First-principles data

Within PET-OMat-S (machine-learned potential), GaIn2LiI4 (#10) (remark: without LO-TO splitting) is found to have a top zone-centre optical mode of 138 cm⁻¹.
Au2Pb (Fd-3m) (-1.5% biaxial strain in the (001) plane) was studied in PET-OMat-S (machine-learned potential) (remark: without LO-TO splitting), where its top zone-centre optical mode equals 170 cm⁻¹.
Within EAM (force field), CuNiCo2 (#11) (remark: without LO-TO splitting) is found to have a top zone-centre optical mode of 313 cm⁻¹.
ZnCd3S3Te (#156) was studied in Stillinger-Weber (force field) (remark: without LO-TO splitting), where its top zone-centre optical mode equals 439 cm⁻¹.
C4H12Br4FeP (#216) ((001) plane strained biaxially by +2%) was studied in r2SCAN+D3(BJ) (remark: without LO-TO splitting), where its top zone-centre optical mode equals 3136 cm⁻¹.
In experiments on Si0.5Ge0.5 (diamond-type random alloy, Fd-3m), the highest zone-centre phonon is 490 cm⁻¹ (film, 300 K, Raman scattering). Within GFN1-xTB (tight binding), SiGe (#187) ((10-10) plane strained biaxially by +1.5%) (remark: without LO-TO splitting) is found to have a top zone-centre optical mode of 346 cm⁻¹.
Within r2SCAN+D3(BJ), C2H4Sb4 (#9) (at 4.5 gigapascals) (remark: without LO-TO splitting) is found to have a top zone-centre optical mode of 3038 cm⁻¹.
Mg7HgS6Se2 (#156) was studied in PET-OMat-S (machine-learned potential) (remark: without LO-TO splitting), where its top zone-centre optical mode equals 382 cm⁻¹.
Ni4CoFe3 (#123) was studied in SevenNet-l3i5 (machine-learned potential) (remark: without LO-TO splitting), where its top zone-centre optical mode equals 285 cm⁻¹.
SnU (#221) was studied in GGA-PBEsol (remark: without LO-TO splitting), where its top zone-centre optical mode equals 132 cm⁻¹.
Pd5TiSi (#123) was studied in GGA-PBEsol (remark: without LO-TO splitting), where its top zone-centre optical mode equals 369 cm⁻¹.
In the lab, K2PtCl6 (cubic, Fm-3m) shows a highest zone-centre phonon of 346 cm⁻¹ (powder, Raman and INS). dipotassium hexachloroplatinate (#128) was studied in GGA-PBEsol (remark: without LO-TO splitting), where its top zone-centre optical mode equals 343 cm⁻¹.
ZrGe5P8 (#82) was studied in PET-MAD-S 1.6 (machine-learned potential) (remark: without LO-TO splitting), where its top zone-centre optical mode equals 370 cm⁻¹.
Within rVV10, Sn2GeSSe5 (#156) (remark: without LO-TO splitting) is found to have a top zone-centre optical mode of 279 cm⁻¹.
Within PET-OMat-S (machine-learned potential), Ni3Pt4Co2Fe3 (#10) (remark: without LO-TO splitting) is found to have a top zone-centre optical mode of 245 cm⁻¹.
HfBaS4 (#15) was studied in SevenNet-l3i5 (machine-learned potential) (remark: without LO-TO splitting), where its top zone-centre optical mode equals 492 cm⁻¹.
Within GGA-PBEsol, CoMn2VO6 (R3) (remark: doubtful; without LO-TO splitting) is found to have a top zone-centre optical mode of 591 cm⁻¹.
Ag3RhSr4 (#166) was studied in PET-MAD-S 1.6 (machine-learned potential) (remark: without LO-TO splitting), where its top zone-centre optical mode equals 133 cm⁻¹.
Pt2HfS6 (#162) was studied in DFT-LDA (remark: without LO-TO splitting), where its top zone-centre optical mode equals 352 cm⁻¹.
CuAgIr4 (#38) was studied in PET-OMat-S (machine-learned potential) (remark: without LO-TO splitting), where its top zone-centre optical mode equals 211 cm⁻¹.
Cu2Fe3Ir3 (#65) was studied in GGA-PBEsol (remark: without LO-TO splitting), where its top zone-centre optical mode equals 272 cm⁻¹.
Within MACE-MPA-0 (machine-learned potential), Nb4B2GeSe (#187) (remark: without LO-TO splitting) is found to have a top zone-centre optical mode of 441 cm⁻¹.
Within PET-OMat-S (machine-learned potential), Cu3Au4Mn2 (#12) (remark: without LO-TO splitting) is found to have a top zone-centre optical mode of 204 cm⁻¹.
AlFeRuRe (#216) was studied in optPBE-vdW (remark: without LO-TO splitting), where its top zone-centre optical mode equals 305 cm⁻¹.
Mo5NbTi (#42) was studied in MACE-MPA-0 (machine-learned potential) (remark: without LO-TO splitting), where its top zone-centre optical mode equals 232 cm⁻¹.
Within GGA-PBEsol, ZnPd2NiSc4 (#166) (remark: without LO-TO splitting) is found to have a top zone-centre optical mode of 245 cm⁻¹.
Within r²SCAN, Co7Ga (I4/mmm) (remark: doubtful; without LO-TO splitting) is found to have a top zone-centre optical mode of 282 cm⁻¹.
Within HSE, Bi4As3Se (#6) (remark: without LO-TO splitting) is found to have a top zone-centre optical mode of 180 cm⁻¹.
Pt6TiY (#123) was studied in HSE (remark: without LO-TO splitting), where its top zone-centre optical mode equals 235 cm⁻¹.
Ni2PtCo3W2 (#25) was studied in GGA-PBEsol (remark: without LO-TO splitting), where its top zone-centre optical mode equals 276 cm⁻¹.
YNb2Al4 (I4/mmm) was studied in HSE (remark: without LO-TO splitting), where its top zone-centre optical mode equals 387 cm⁻¹.
Ti6MoNb (#123) was studied in GGA-PBEsol (remark: without LO-TO splitting), where its top zone-centre optical mode equals 280 cm⁻¹.